DFT results

LaOs4Sb12 (Im-3) by BEEF-vdW → compressional wave velocity vp 4.18 km s⁻¹, shear wave velocity 2.36 km s⁻¹, Debye temperature θD 265 K [experimental value: Debye temperature 270 K (single crystal, calorimetric, relaxation calorimetry)]
CrB-type NbB (Cmcm) by revTPSS → compressional wave velocity vp 8.62 km s⁻¹, shear wave velocity 5.32 km s⁻¹, Debye temperature θD 777 K [experimental value: Debye temperature 566 K (calorimetric, traces of Nb3B2, low-temperature specific heat)]